Calculated properties

Within SevenNet-l3i5 (machine-learned potential), Ca2N2S (C2/c, no. 15) is found to have a volume of 18 Å³ per atom.
In the lab, BaCu4As2 (R-3m) at ambient pressure shows a volume of 18.09 Å³/atom (diffraction). BaCu4As2 (Cmmm, no. 65) (at 5 GPa) was studied in HSE06 hybrid DFT, where its volume equals 18 Å³ per atom.